First-principles data

At the AM05 level, Ba3SiGe2O9 in #166 (remark: doubtful: it includes the strain energy of another functional's geometry) shows a formation energy of -2.40 eV per atom. According to r²SCAN, Al substituting for Pb in α-PbO2 in Pbcn (1 in 8) has a net μ_spin per cell of 1.074 μ_B and a largest on-site spin moment of 0.477 μ_B. At the r²SCAN+D3(BJ)-ATM level, a Mo-for-Si substitution (MoSi) in hexagonal WSi2 (site fraction 1/18) shows a substitution energy of 2.61 eV. According to r²SCAN+rVV10, a 2D sheet of HgSe has a CBM depth below vacuum of 4.04 eV. At the r²SCAN+rVV10 level, Mo4Cr3 (100) in #139 (6.0 Å thick layer) shows a WF of 4.05 eV. At the PET-OMat-S (machine-learned potential) level, Sr3Ni3Ga4 in R3m (remark: without LO-TO splitting) shows a top zone-centre optical mode of 269 cm-1. According to r²SCAN, the (001) surface of BaIrP in Cmce (7.7 Å film) has a valence band maximum below the vacuum level of 3.87 eV. According to MACE-MPA-0 (machine-learned potential), a neutral Ag vacancy (next to 4 Te) in AuAg5Te8 in I-4 (28-atom cell, from the pure elements) has a ΔEf of 0.01 eV. According to PBEsol, a neutral vacancy on the Ag sublattice (VAg) in CaAg2Cu9 in #12 (36-atom supercell, elemental reference states) has a ΔEf of 1.58 eV. Experiment gives CaAlSiN3 (alloy, Cmc21) a band gap of 5.0 eV. According to PBEsol, CaAlSiN3 in #4 has a computed lowest direct band-gap energy E_dir of 3.357 eV. According to HISS, Ti2PdCu2Zn2 (10-11) in #166 (3.6 Å thick layer) (remark: doubtful) has a WF of 3.51 eV. According to PET-MAD-S 1.6 (machine-learned potential), Sc4AsTe3 in #139 has a single-crystal elastic constant C44 of 20.77 GPa, a Hill-averaged Poisson ratio of 0.282, a polycrystalline longitudinal sound velocity of 4.472 km s⁻¹, a shear sound speed (polycrystalline) of 2.464 km s⁻¹ and an elastic Debye temperature θD of 281.9 K. At the r²SCAN level, Ti3Ir (110) in #225 (4.4 Å thick layer) shows an average nearest-neighbor distance of 2.566 Å, an extent of the slab's atomic coordinates along the surface normal of 2.760 Å and a minimum atomic pair distance r_min of 2.488 Å. At the HSE06 level, MgPtAs in #216 (remark: doubtful: it includes the strain energy of another functional's geometry) shows a formation energy of -0.71 eV per atom. According to MACE-MPA-0 (machine-learned potential), HfZrCS in #160 has a lowest optical phonon frequency at Γ (imaginary shown as negative) of 128.5 cm-1. At the HSE03 level, CsK2AsO4 (100) in #121 (9.6 Å thick layer) shows a valence band maximum below the vacuum level of 6.06 eV.